{"formula": "SnSe, doped with 10^18.63 cm⁻³ Na and 10^19.4 cm⁻³ Ge, grown at 300 °C with anion share 1", "xc": "VASP (PBEsol with hybrid band edges)", "remark": "an upper limit", "log₁₀ of the concentration of compensating charges in cm⁻³": 12}
{"formula": "CH2-bridged silicon dimer terminated by H2N (left) and CH3 (right) at a strain of +2%", "xc": "Quantum ESPRESSO (PBE, equivalent core)", "2p core-level shift (CLS) of the left silicon atom [eV]": 0.75, "shift in 2p binding energy of the Si atom on the right [eV]": 0.59}
{"formula": "Rh4Hg2B3", "sg": "Pmm2", "xc": "r2SCAN+rVV10", "ΔEf [eV per atom]": -0.25}
{"formula": "Al2SiO5", "sg": "Pnnm", "xc": "r²SCAN", "V/N [Å³ per atom]": 10.7, "expt.": "volume 10.69 Å³/atom (diffraction)"}
{"formula": "Li2Ce4N4Se3", "sg": "R3m", "xc": "r2SCAN+rVV10", "total magnetic moment per atom [μB per atom]": 0.00}
{"formula": "SiO2: α-quartz with 1 Al and 1 H added, and 2 O and 1 Si removed, in charge state +2, structure 96ef3a", "xc": "Our DFT code (PBEsol)", "total energy change from the initial state [eV]": -1.94}
{"formula": "CsBaPt4 (110) surface", "sg": "F-43m", "xc": "GGA-PBE", "work function φ [eV]": 2.53}
{"formula": "RePt3B", "sg": "P-3m1", "xc": "GGA-PBEsol", "ΔEf [eV per atom]": -0.16}
{"formula": "GaSb grown at 630 °C (anion share 0.7) with Be at a doping level of 10^19.55 cm⁻³", "xc": "Our DFT code (r2SCAN)", "base-10 logarithm of the hole concentration per cm³": 19.55, "log₁₀ of the concentration of compensating charges in cm⁻³": 13.22, "log₁₀ solid solubility (cm⁻³)": 20.47, "supersaturation of the dopant [eV]": -0.467}
{"formula": "Na2Sc3Au4", "sg": "I4/mmm", "xc": "r2SCAN+rVV10", "V/N [Å³ per atom]": 21.3}
{"formula": "CeTh3", "sg": "Pm-3m", "xc": "GGA-PBE", "V/N [Å³ per atom]": 31.0}
{"formula": "Hf2MnInBi2", "sg": "P4/mmm", "xc": "r²SCAN", "remark": "the magnetic order is undecided", "maximum on-site magnetic moment [μ_B]": 3.47, "saturation magnetization [T]": 0.00, "abs(P(EF)) [%]": 0.0, "lowest energy among non-FM spin configurations, referenced to FM [meV per magnetic atom]": -0.4}
{"formula": "rock-salt CaSe", "xc": "HSE", "calculated band gap [eV]": 2.96, "expt.": "band gap 3.85 eV (NaCl type, single crystal, 2 K, indirect, X conduction band to Gamma valence band)"}
{"formula": "CsCl-type AuZn (211) surface", "xc": "r²SCAN", "work function φ [eV]": 4.48}
{"formula": "K3SrAlO4", "sg": "C2", "xc": "GGA-PBE", "total magnetic moment per atom [μB per atom]": 0.00}
{"formula": "Sr2Zn2O2SeS", "sg": "P3m1", "xc": "r²SCAN", "ΔEf [eV per atom]": -2.03}
{"formula": "TiSnO4", "sg": "I4_1md", "xc": "HSE", "calculated band gap [eV]": 3.44}
{"formula": "Hf2Bi", "sg": "P4/nmm", "xc": "r2SCAN+rVV10", "total magnetic moment per atom [μB per atom]": 0.00}
{"formula": "hydrogen at 150 °C in palladium with 1000 vacancies per million lattice sites", "xc": "GGA-PBE", "Em [eV]": 0.251, "binding energy of the trap [eV]": 0.150}
{"formula": "Mg (0001) surface", "sg": "P6_3/mmc", "xc": "r²SCAN", "work function φ [eV]": 3.49, "expt.": "Mg (hcp, P63/mmc): work function 3.84 eV ((0001) face)"}
{"formula": "Ba2Cu2ThTe5", "sg": "C2/m", "xc": "r2SCAN+rVV10", "calculated density [g/cm^3]": 6.69, "formation energy with respect to competing phases [meV/atom]": -15, "cohesive energy [eV per atom]": 4.48}
{"formula": "BAs grown at 900 °C (anion share 1) with Be at a doping level of 10^17.7 cm⁻³", "xc": "HSE (25% exact exchange, 33% in cubic BN)", "acceptor level above the valence band maximum [eV]": 0.0488}
{"formula": "La(CN)3 (210) surface", "sg": "Fm-3m", "xc": "r2SCAN+rVV10", "remark": "perhaps lowered by a distortion", "surface energy γ [J/m2]": 0.48}
{"formula": "Nd2O2Te", "sg": "I4/mmm", "xc": "r²SCAN", "calculated density [g/cm^3]": 6.98, "formation energy with respect to competing phases [meV/atom]": -186}